At the r2SCAN level, ZrNi$_{4}$Ag (space group F$\bar{4}$3m) (+1.2% biaxial strain in the (001) plane) shows a phonon-limited resistivity at 300 K of 12.9 μΩ cm.
According to PBEsol, ScSbTe (space group P4/nmm) (on the lattice of ScSbSe) has a phonon-limited resistivity at 300 K of 12.5 μΩ cm.
At the r2SCAN level, MgLaPt$_{2}$Al$_{2}$ (space group P$\bar{3}$m1) shows a phonon-limited resistivity at 300 K of 29.7 μΩ cm.
At the r2SCAN level, BaMgAuAg (space group R3m) shows a phonon-limited resistivity at 300 K of 17.7 μΩ cm.
According to r2SCAN, WRu2Ag (space group Ama2) (on the lattice of WRu2Ir) has a phonon-limited resistivity at 300 K of 41.7 μΩ cm.
According to r2SCAN, TaW$_{2}$N$_{3}$ (space group R32) has a phonon-limited resistivity at 300 K of 30.5 μΩ cm.
At the PBEsol level, MgNi$_{2}$Al (space group P4/mmm) shows a phonon-limited resistivity at 300 K of 6.3 μΩ cm.
At the PBEsol level, Zr$_{4}$SbC$_{2}$As (space group P$\bar{6}$m2) shows a phonon-limited resistivity at 300 K of 45.4 μΩ cm.
According to r2SCAN, LaIrGe (space group P63/mmc) has a phonon-limited resistivity at 300 K of 70.5 μΩ cm.
At the PBEsol level, PtAg$_{2}$ (space group Cmcm) shows a phonon-limited resistivity at 300 K of 3.3 μΩ cm.
At the r2SCAN level, Ti$_{2}$GaN MAX phase shows a phonon-limited resistivity at 300 K of 22.0 μΩ cm.
According to PBEsol, CaPt$_{3}$B (space group P4mm) (on the lattice of LaPt3B) has a phonon-limited resistivity at 300 K of 17.9 μΩ cm.
At the r2SCAN level, ScRhCuMg (space group F$\bar{4}$3m) (remark: doubtful: two programs disagree under PBEsol) shows a phonon-limited resistivity at 300 K of 15.8 μΩ cm.
According to r2SCAN, B20 PtAl (space group P2$_{1}$3) has a phonon-limited resistivity at 300 K of 22.7 μΩ cm. Experiment gives it a resistivity of 51 μΩ cm (cubic chiral B20 (FeSi type), single crystal, 300 K, electrical transport).
According to PBEsol, Hf$_{2}$Zn (space group I4/mmm) has a phonon-limited resistivity at 300 K of 32.0 μΩ cm.
At the r2SCAN level, ordered Ta$_{0.25}$Nb$_{0.75}$ (space group Cmcm) shows a phonon-limited resistivity at 300 K of 24.3 μΩ cm.
According to PBEsol, ordered Ba$_{0.5}$Sr$_{0.5}$GaGe (space group P4mm) has a phonon-limited resistivity at 300 K of 33.5 μΩ cm.
At the r2SCAN level, orthorhombic BaNi$_{2}$P$_{4}$ shows a phonon-limited resistivity at 300 K of 21.5 μΩ cm.
At the PBEsol level, TiZnIn$_{2}$ (space group P4/mmm) (on the lattice of ScZnIn2) shows a phonon-limited resistivity at 300 K of 14.9 μΩ cm.
According to PBEsol, ordered TiSb$_{0.5}$P$_{0.5}$ (space group P6$_{3}$/mmc) has a phonon-limited resistivity at 300 K of 28.2 μΩ cm.
At the r2SCAN level, LaMgAg (space group I4/mmm) shows a phonon-limited resistivity at 300 K of 76.2 μΩ cm.
According to r2SCAN, SrRhGe$_{3}$ (space group I4mm) has a phonon-limited resistivity at 300 K of 27.8 μΩ cm.
At the r2SCAN level, Nb$_{4}$InC$_{2}$O (space group P$\bar{6}$m2) shows a phonon-limited resistivity at 300 K of 46.1 μΩ cm.
At the PBEsol level, CaZnSi (space group P4/nmm) shows a phonon-limited resistivity at 300 K of 48.2 μΩ cm.
According to r2SCAN, Y$_{3}$GaN (space group Pm$\bar{3}$m) (-0.8% uniaxial strain along [001]) has a phonon-limited resistivity at 300 K of 27.1 μΩ cm.
According to PBEsol, ordered MoSi$_{0.5}$Ge$_{0.5}$ (space group Amm2) has a phonon-limited resistivity at 300 K of 25.7 μΩ cm.
At the PBEsol level, LaAuIn$_{5}$ (space group P4/mmm) shows a phonon-limited resistivity at 300 K of 20.6 μΩ cm.
At the PBEsol level, ordered Hf$_{0.5}$Ti$_{0.5}$NbN (space group Pm) shows a phonon-limited resistivity at 300 K of 42.6 μΩ cm.
At the r2SCAN level, RhPd$_{3}$ (space group I4/mmm) (on the lattice of RhCu3) shows a phonon-limited resistivity at 300 K of 7.2 μΩ cm.
According to PBEsol, TiHf$_{2}$Ga (space group P4/mmm) has a phonon-limited resistivity at 300 K of 33.8 μΩ cm.
At the r2SCAN level, Ti$_{6}$Al$_{2}$C (space group P$\bar{6}$2m) shows a phonon-limited resistivity at 300 K of 45.8 μΩ cm.
According to r2SCAN, MoAs (space group P$\bar{6}$m2) (-1% uniaxial strain along [0001]) has a phonon-limited resistivity at 300 K of 14.2 μΩ cm.